{"compound": "indium phosphide (InP)", "system": "at 6 GPa", "method": "DFT (PBEsol)", "unit cell dimension a [angstrom]": 5.735, "volumetric mass density [g/cm^3]": 5.134, "average distance from each atom to its closest neighbor [angstrom]": 2.483, "distance from phosphorus to the closest atom in its first coordination shell [angstrom]": 2.483, "maximum first-shell P–neighbour separation r_max [angstrom]": 2.483, "(V − V0)/V0 [%]": -7.287, "experimental value": "InP (cubic -43m, F-43m) at ambient pressure: density 4787 kg/m³, or 4.787 g/cm³; InP (sphalerite, F-43m) at ambient pressure: a = 5.869 Å (291.15 K)"}
{"compound": "CSc₃Sn", "space_group": "Pm3̄m", "method": "DFT (PBEsol)", "unit cell dimension a [angstrom]": 4.484, "volumetric mass density [g/cm^3]": 4.891, "average distance from each atom to its closest neighbor [angstrom]": 2.428, "average distance d_avg from Sn to the 12 nearest atoms [angstrom]": 3.171, "experimental value": "a = 4.516 Å (cubic antiperovskite)"}
{"compound": "GeSi₄Sn", "space_group": "I4̄m2", "system": "+1.5% biaxial strain in the (001) plane", "method": "DFT (PBEsol)", "unit cell dimension a [angstrom]": 4.049, "length of lattice vector c [angstrom]": 16.80, "volumetric mass density [g/cm^3]": 3.661, "average distance from each atom to its closest neighbor [angstrom]": 2.429, "distance from tin to the closest atom in its first coordination shell [angstrom]": 2.561, "maximum first-shell Sn–neighbour separation r_max [angstrom]": 2.561}
{"compound": "alpha-quartz SiO2", "space_group": "P3121", "system": "+0.5% biaxial strain in the (0001) plane", "method": "DFT (PBEsol)", "unit cell dimension a [angstrom]": 4.983, "length of lattice vector c [angstrom]": 5.448, "volumetric mass density [g/cm^3]": 2.555, "average distance from each atom to its closest neighbor [angstrom]": 1.621, "distance from oxygen to the closest atom in its first coordination shell [angstrom]": 1.621, "maximum first-shell O–neighbour separation r_max [angstrom]": 1.624, "experimental value": "unstrained SiO2 (quartz, P3121): a = 4.91, c = 5.394 Å, density 2.6 g/cm³ (citrine variety)"}
{"compound": "AsB₂Sb", "space_group": "R3m", "system": "+3% biaxial strain in the (11-20) plane", "method": "DFT (PBEsol)", "unit cell dimension a [angstrom]": 3.618, "length of lattice vector c [angstrom]": 17.93, "volumetric mass density [g/cm^3]": 5.457, "average distance from each atom to its closest neighbor [angstrom]": 2.149, "distance from boron to the closest atom in its first coordination shell [angstrom]": 2.103, "maximum first-shell B–neighbour separation r_max [angstrom]": 2.339}
{"compound": "hexagonal rhenium diboride", "system": "+0.5% uniaxial strain along [0001]", "method": "DFT (PBEsol)", "unit cell dimension a [angstrom]": 2.890, "length of lattice vector c [angstrom]": 7.487, "volumetric mass density [g/cm^3]": 12.75, "average distance from each atom to its closest neighbor [angstrom]": 1.955, "distance from boron to the closest atom in its first coordination shell [angstrom]": 1.817, "maximum first-shell B–neighbour separation r_max [angstrom]": 1.817, "experimental value": "unstrained ReB2 (P63/mmc): a = 2.899, c = 7.493 Å (synchrotron powder XRD), density 12.669 g/cm³ (X-ray)"}
{"compound": "Pt2Si", "space_group": "I4/mmm", "method": "DFT (PBEsol)", "unit cell dimension a [angstrom]": 3.929, "length of lattice vector c [angstrom]": 5.947, "volumetric mass density [g/cm^3]": 15.13, "average distance from each atom to its closest neighbor [angstrom]": 2.464, "distance from platinum to the closest atom in its first coordination shell [angstrom]": 2.464, "maximum first-shell Pt–neighbour separation r_max [angstrom]": 2.974, "experimental value": "a = 3.93, c = 5.92 Å (ZrH2 type), density 15.196 g/cm³ (α, ZrH2 type, at 34 at.% Si, X-ray density)"}
{"compound": "cubic rhenium trioxide", "space_group": "Pm3̄m", "system": "at 5 GPa", "method": "DFT (PBEsol)", "unit cell dimension a [angstrom]": 3.724, "volumetric mass density [g/cm^3]": 7.530, "average distance from each atom to its closest neighbor [angstrom]": 1.862, "distance from rhenium to the closest atom in its first coordination shell [angstrom]": 1.862, "maximum first-shell Re–neighbour separation r_max [angstrom]": 1.862, "(V − V0)/V0 [%]": -1.829, "experimental value": "ReO3 (D0_9, Pm-3m) at ambient pressure: density 7.38 g/cm³; ReO3 (cubic DO9 perovskite-like, Pm-3m) at ambient pressure: a = 3.75 Å (12 K, neutron powder diffraction)"}
{"compound": "ditantalum silicide (Ta₂Si)", "space_group": "I4/mcm", "system": "at 4 GPa", "method": "DFT (PBEsol)", "unit cell dimension a [angstrom]": 6.104, "length of lattice vector c [angstrom]": 5.009, "volumetric mass density [g/cm^3]": 13.88, "average distance from each atom to its closest neighbor [angstrom]": 2.572, "distance from tantalum to the closest atom in its first coordination shell [angstrom]": 2.606, "maximum first-shell Ta–neighbour separation r_max [angstrom]": 3.232, "experimental value": "Ta2Si (I4/mcm) at ambient pressure: density 13.54 g/cm³ (X-ray); Ta2Si (tetragonal, I4/mcm) at ambient pressure: a = 6.1 Å"}
{"compound": "HgTe", "space_group": "F-43m", "method": "DFT (PBEsol)", "unit cell dimension a [angstrom]": 6.517, "volumetric mass density [g/cm^3]": 7.874, "average distance from each atom to its closest neighbor [angstrom]": 2.822, "experimental value": "a = 6.453 Å (zincblende, 300 K), density 8.0855 g/cm³ (sphalerite, 298 K, X-ray density)"}
{"compound": "cadmium thiogallate (CdGa₂S₄)", "method": "DFT (PBEsol)", "unit cell dimension a [angstrom]": 5.517, "length of lattice vector c [angstrom]": 10.18, "volumetric mass density [g/cm^3]": 4.073, "average distance from each atom to its closest neighbor [angstrom]": 2.319, "experimental value": "a = 5.577, c = 10.08 Å (thiogallate), density 4.03 g/cm³ (defect chalcopyrite)"}
{"compound": "bcc gold", "method": "DFT (PBEsol)", "unit cell dimension a [angstrom]": 3.240, "volumetric mass density [g/cm^3]": 19.23, "average distance from each atom to its closest neighbor [angstrom]": 2.806, "average distance d_avg from Au to the 8 nearest atoms [angstrom]": 2.806, "experimental value": "Au (fc cubic, Fm-3m): density 19.3 g/cm³ (293 K)"}
{"compound": "B33 NiZr", "method": "DFT (PBEsol)", "unit cell dimension a [angstrom]": 3.257, "unit-cell edge length b [angstrom]": 9.872, "length of lattice vector c [angstrom]": 4.020, "volumetric mass density [g/cm^3]": 7.704, "average distance from each atom to its closest neighbor [angstrom]": 2.618, "experimental value": "a = 3.268, c = 4.101 Å (on the paper's own axes)"}
{"compound": "Pb₂Se₃Sn", "space_group": "I4/mmm", "method": "DFT (r2SCAN)", "unit cell dimension a [angstrom]": 4.335, "length of lattice vector c [angstrom]": 18.39, "volumetric mass density [g/cm^3]": 7.402, "average distance from each atom to its closest neighbor [angstrom]": 3.034}
{"compound": "cubic cadmium selenide", "space_group": "F4̄3m", "system": "+0.8% biaxial strain in the (111) plane", "method": "DFT (PBEsol)", "unit cell dimension a [angstrom]": 6.108, "volumetric mass density [g/cm^3]": 5.579, "average distance from each atom to its closest neighbor [angstrom]": 2.641, "distance from cadmium to the closest atom in its first coordination shell [angstrom]": 2.641, "maximum first-shell Cd–neighbour separation r_max [angstrom]": 2.646, "εzz (z normal to the (111) plane) [%]": -0.721, "experimental value": "unstrained CdSe (zinc blende, F-43m): density 5.66 g/cm³; unstrained CdSe (β (cubic), F-43m): a = 6.05 Å"}
{"compound": "cassiterite (tin dioxide)", "system": "+3% biaxial strain in the (001) plane", "method": "DFT (PBEsol)", "unit cell dimension a [angstrom]": 4.916, "length of lattice vector c [angstrom]": 3.156, "volumetric mass density [g/cm^3]": 6.561, "average distance from each atom to its closest neighbor [angstrom]": 2.072, "distance from tin to the closest atom in its first coordination shell [angstrom]": 2.072, "maximum first-shell Sn–neighbour separation r_max [angstrom]": 2.133, "experimental value": "unstrained SnO2 (P42/mnm): a = 4.74, c = 3.187 Å (powder, room-temperature XRD); unstrained SnO2 (cassiterite, P42/mnm): density 7.02 g/cm³"}
{"compound": "PtCoO2", "space_group": "R-3m", "method": "DFT (PBEsol)", "unit cell dimension a [angstrom]": 2.811, "length of lattice vector c [angstrom]": 17.69, "volumetric mass density [g/cm^3]": 11.77, "average distance from each atom to its closest neighbor [angstrom]": 1.912, "distance from platinum to the closest atom in its first coordination shell [angstrom]": 1.986, "maximum first-shell Pt–neighbour separation r_max [angstrom]": 1.986, "experimental value": "a = 2.82, c = 17.8 Å (delafossite)"}
{"compound": "rocksalt sodium iodide", "system": "at 2 GPa", "method": "DFT (PBEsol)", "unit cell dimension a [angstrom]": 6.201, "volumetric mass density [g/cm^3]": 4.176, "average distance from each atom to its closest neighbor [angstrom]": 3.100, "distance from sodium to the closest atom in its first coordination shell [angstrom]": 3.100, "maximum first-shell Na–neighbour separation r_max [angstrom]": 3.100, "(V − V0)/V0 [%]": -8.722, "experimental value": "NaI (Fm-3m): density 3.67 g/cm³ (undoped); NaI (rock salt, Fm-3m) at ambient pressure: a = 6.475 Å"}
{"compound": "disilicon dinitride oxide (Si₂N₂O)", "space_group": "Cmc2₁", "method": "DFT (PBEsol)", "unit cell dimension a [angstrom]": 8.931, "unit-cell edge length b [angstrom]": 5.521, "length of lattice vector c [angstrom]": 4.868, "volumetric mass density [g/cm^3]": 2.773, "average distance from each atom to its closest neighbor [angstrom]": 1.671, "distance from oxygen to the closest atom in its first coordination shell [angstrom]": 1.633, "experimental value": "a = 8.871, b = 5.491, c = 4.85 Å (diffraction, on the paper's own axes), density 2.84 g/cm³ (sinoite)"}
{"compound": "rocksalt magnesium selenide", "space_group": "Fm3̄m", "system": "at 1.5 GPa", "method": "DFT (PBEsol)", "unit cell dimension a [angstrom]": 5.410, "volumetric mass density [g/cm^3]": 4.333, "average distance from each atom to its closest neighbor [angstrom]": 2.705, "distance from magnesium to the closest atom in its first coordination shell [angstrom]": 2.705, "maximum first-shell Mg–neighbour separation r_max [angstrom]": 2.705, "(V − V0)/V0 [%]": -2.180, "experimental value": "MgSe (rock salt, Fm-3m) at ambient pressure: density 4.21 g/cm³; MgSe (rock-salt, Fm-3m) at ambient pressure: a = 5.45 Å (298 K)"}
{"compound": "NaNCO", "space_group": "R3m", "system": "at 4 GPa", "method": "DFT (r2SCAN)", "unit cell dimension a [angstrom]": 3.378, "length of lattice vector c [angstrom]": 15.02, "volumetric mass density [g/cm^3]": 2.182, "average distance from each atom to its closest neighbor [angstrom]": 1.482, "distance from nitrogen to the closest atom in its first coordination shell [angstrom]": 1.181, "maximum first-shell N–neighbour separation r_max [angstrom]": 1.181, "experimental value": "NaNCO (F5_1 type, R3m) at ambient pressure: density 1.937 g/cm³; NaNCO (R3m) at ambient pressure: a = 3.576, c = 15.1 Å"}
{"compound": "CuAu-I ordered InGaAs2", "space_group": "P-4m2", "method": "DFT (PBEsol)", "unit cell dimension a [angstrom]": 4.148, "length of lattice vector c [angstrom]": 5.904, "volumetric mass density [g/cm^3]": 5.465, "average distance from each atom to its closest neighbor [angstrom]": 2.514}
{"compound": "TaTiW₂", "space_group": "P4/mmm", "method": "DFT (PBEsol)", "unit cell dimension a [angstrom]": 4.498, "length of lattice vector c [angstrom]": 3.175, "volumetric mass density [g/cm^3]": 15.42, "average distance from each atom to its closest neighbor [angstrom]": 2.753}
{"compound": "rocksalt sodium fluoride", "space_group": "Fm3̄m", "method": "DFT (PBEsol)", "unit cell dimension a [angstrom]": 4.645, "volumetric mass density [g/cm^3]": 2.782, "average distance from each atom to its closest neighbor [angstrom]": 2.323, "average distance d_avg from Na to the 6 nearest atoms [angstrom]": 2.323, "experimental value": "a = 4.62 Å (298 K, x-ray diffraction), density 2.804 g/cm³ (rock salt, X-ray density)"}